compound	space group	functional	average volume per atom [Å³/atom]	observed
YGa$_{4}$AlN$_{6}$	No. 156	r²SCAN	12.2	-
Ga$_{3}$NPAs	No. 44	DFT-LDA	17.4	-
silver aluminum telluride	No. 166	r²SCAN	30.0	AgAlTe2 (I-42d): volume = 29.31 Å³/atom (diffraction)
Sr$_{3}$CaAu	No. 221	MACE-MPA-0 (machine-learned potential)	46.9	-
SrGaP	No. 156	GGA-PBEsol	23.7	-
WRhPt	Imm2	PET-OMAD-S (machine-learned potential)	14.5	-
Mg$_{2}$Zn$_{2}$SSe$_{3}$	No. 25	TPSS	24.1	-
Ge2AlTaO6	R-3m	HSE	11.9	-